YIr₂GeSi (P4/nmm) | DFT (r2SCAN) | D(EF) with spin-orbit interaction 0.44 per eV per atom
Dy₃Mn₃Ga₂Si (P6̄2m) | DFT (r2SCAN) | cell volume per atom 19.9 Å³ per atom [lab value: volume = 19.87 Å³/atom (diffraction)]